formula	symmetry	case	expt.	functional	remark	result
D019 MoIr3	-	Fe-for-Ir substitution, site fraction 1/18	-	DFT (PBEsol)	-	density of states within about 0.4 eV of the Fermi level 0.611 states/eV per atom; spin polarisation near the Fermi level 1.08 %; net spin moment of the cell 0.183 μB; largest spin moment on one atom 0.289 μB
SrTiO3	R3m	-	SrTiO3 (Pm-3m): volume = 11.85 Å³/atom (diffraction)	r2SCAN meta-GGA	-	volume 12.0 Å³ per atom
V7Rh	I4/mmm	Mo-for-vanadium substitution (next to 1 Rh and 13 V), site fraction 1/28	-	DFT-LDA	doubtful: it includes the strain energy of another functional's geometry	substitution energy -0.07 eV
HfZr4Zn3	P4/mmm	Nb-for-Zr substitution (next to 4 Hf, 4 Zn and 4 Zr), site fraction 1/16	-	N12	-	density of states within about 0.4 eV of the Fermi level 0.842 states/eV per atom
MoRu3Ni2	Amm2	-	-	PET-OMat-S (machine-learned potential)	without LO-TO splitting	highest zone-center phonon frequency 245 cm⁻¹
WMoSe3Te	Pmm2	-	-	B1WC	-	calculated widest gap near the Fermi level 1.399 eV; calculated gap between filled and empty levels 1.399 eV
Rb5Cl4I	I4/mmm	(110) face, film thickness 10.1 Å	-	HSE06 hybrid DFT	-	electron affinity 1.10 eV
YbPd4Pt	Cmmm	-	-	DFT (PBEsol)	doubtful: two programs disagree under PBEsol	density of states within about 0.4 eV of the Fermi level 0.773 states/eV per atom
orthorhombic CaVO3	Pnma	(100) face, film thickness 8.0 Å	-	r2SCAN meta-GGA	-	surface energy 1.02 J/m²
Cu2HgSiTeS3	Cm	-	-	vdW-DF2	-	energy of mixing from Cu2HgSiTe4 and Cu2HgSiS4 in the I-42m structure 23.25 meV/atom
Cs2AgAuCl2Br4	I4/mmm	(100) surface, 3.8 Å film	-	PET-OMat-S+D3(BJ) (machine-learned potential)	-	surface energy 0.21 J/m²
Cs2KRhCl6	Fm-3m	(110) face, film thickness 11.2 Å	-	SG4	-	ionization potential 5.19 eV
Sn4GeS5Se5	Cm	sheet, 1 layer	-	vdW-DF3-opt1	doubtful	electron affinity 5.78 eV
Bi2SO6	C2/c	(001) surface, 11.7 Å film	-	HISS	-	calculated band gap 5.11 eV
YSc2ZrSb2	I4mm	(100) face, film thickness 8.3 Å	-	SCAN+rVV10	-	density of states within about 0.2 eV of the Fermi level 1.086 states/eV per atom
MoIr3Co2	P-1	-	-	r2SCAN meta-GGA	doubtful	bulk modulus 288 GPa